Computed values

[r²SCAN+U+rVV10] Fr2MnBr4 (francium manganese bromide) [P2_1/m]: largest spin moment within a sphere = 4.39 μB
[r²SCAN] NpSi (neptunium silicide) [Cmcm]: largest spin moment within a sphere = 3.70 μB
[r²SCAN] berthierite (FeSb2S4): largest spin moment within a sphere = 3.37 μB, best other order less best altermagnet = -23 meV per magnetic atom
[r²SCAN] FePS [Pmn2_1]: largest spin moment within a sphere = 0.97 μB, best other order less best altermagnet = -3.6 meV per magnetic atom
[r²SCAN+U+rVV10] MoRb2I2Cl4 [I4/mmm]: largest spin moment within a sphere = 1.43 μB
[r²SCAN+U] Ba2CoRuO6 [I4/mmm]: largest spin moment within a sphere = 2.72 μB
[r²SCAN] Y4Sc3Pd2 intermetallic [C2/m]: largest spin moment within a sphere = 0.17 μB
[r²SCAN] GdAgO2 (gadolinium silver oxide) [P6_3/mmc]: largest spin moment within a sphere = 6.86 μB, best other order less best altermagnet = -4.5 meV per magnetic atom
[r²SCAN] ZrFe4B4 (zirconium iron boride) [P4_2/nmc]: largest spin moment within a sphere = 0.91 μB, mean spin splitting in the top 1 eV of filled states = 0.035 eV, mean spin splitting in the bottom 1 eV of empty states = 0.058 eV, largest spin polarisation of a current = 15 %, best other order less best altermagnet = 0.0 meV per magnetic atom
[r²SCAN+U+rVV10] CsTi2Cl7 (cesium titanium chloride) [P2/c]: largest spin moment within a sphere = 0.79 μB, best other order less best altermagnet = -2.5 meV per magnetic atom
[r²SCAN+rVV10] La5Co2Te2 (lanthanum cobalt telluride) [Cmcm]: largest spin moment within a sphere = 1.59 μB
[r²SCAN] UMoC2 (uranium molybdenum carbide) [Pnma]: largest spin moment within a sphere = 0.95 μB, best other order less best altermagnet = -3.3 meV per magnetic atom
[r²SCAN+U] AlFeCu2Sr2O7 [Ima2]: largest spin moment within a sphere = 3.70 μB, mean spin splitting in the top 1 eV of filled states = 0.023 eV, mean spin splitting in the bottom 1 eV of empty states = 0.011 eV, best other order less best altermagnet = 2.1 meV per magnetic atom
[r²SCAN+U+rVV10] RbHgFe2Br8 (rubidium mercury iron bromide) [P-1]: largest spin moment within a sphere = 3.88 μB, best other order less best altermagnet = -5.4 meV per magnetic atom
[r²SCAN] UBC [Cmcm]: largest spin moment within a sphere = 0.96 μB
[r²SCAN] LaCmS3 [Pnma]: largest spin moment within a sphere = 6.70 μB, best other order less best altermagnet = -7.2 meV per magnetic atom
[r²SCAN+U] LiAcPuO5 (lithium actinium plutonium oxide) [C2/c]: largest spin moment within a sphere = 2.00 μB, best other order less best altermagnet = -7.8 meV per magnetic atom
[r²SCAN+U] CoSrAs2O7 [P2_1/c]: largest spin moment within a sphere = 2.57 μB, best other order less best altermagnet = -0.1 meV per magnetic atom
[r²SCAN] Zr2VAg intermetallic [P4/mmm]: largest spin moment within a sphere = 1.93 μB
[r²SCAN] EuSi2 [P6/mmm]: largest spin moment within a sphere = 6.73 μB
[r²SCAN] Ta6FeAl intermetallic [Pm-3]: largest spin moment within a sphere = 2.23 μB
[r²SCAN+U] BiCrSnO6 (bismuth chromium tin oxide) [P4_2nm]: largest spin moment within a sphere = 2.42 μB, best other order less best altermagnet = -0.6 meV per magnetic atom
[r²SCAN] AgPdInF6 (silver palladium indium fluoride) [P4_2nm]: largest spin moment within a sphere = 1.43 μB, best other order less best altermagnet = -3.7 meV per magnetic atom
[r²SCAN] BaFe3Sn6 intermetallic [Cmcm]: largest spin moment within a sphere = 2.49 μB, best other order less best altermagnet = -152 meV per magnetic atom
[r²SCAN+rVV10] LiPb2US5 (lithium lead uranium sulfide) [Cmc2_1]: largest spin moment within a sphere = 1.19 μB, best other order less best altermagnet = -5.1 meV per magnetic atom
[r²SCAN] MnCu3Au2 intermetallic [Fddd]: largest spin moment within a sphere = 4.10 μB
[r²SCAN+U] Co(VO)2(PO4)2 [P21/c]: largest spin moment within a sphere = 2.60 μB, best other order less best altermagnet = -5.6 meV per magnetic atom
[r²SCAN] U3Au3Sn4 [I-43d]: largest spin moment within a sphere = 2.52 μB, mean spin splitting in the top 1 eV of filled states = 0.021 eV, mean spin splitting in the bottom 1 eV of empty states = 0.033 eV, best other order less best altermagnet = 6.8 meV per magnetic atom
[r²SCAN] CuCrS2 (copper chromium sulfide) [P3m1]: largest spin moment within a sphere = 2.80 μB [experimental value: CuCrS2 (R3m): ordered moment = 2.37 μB (for Cr, by neutron diffraction)]
[r²SCAN] Mg2In3VS8 [R-3m]: largest spin moment within a sphere = 1.76 μB
[r²SCAN] FeN (iron nitride) [Pmmn]: largest spin moment within a sphere = 3.13 μB
[r²SCAN+U] MnGeTeO6 [P312]: largest spin moment within a sphere = 4.35 μB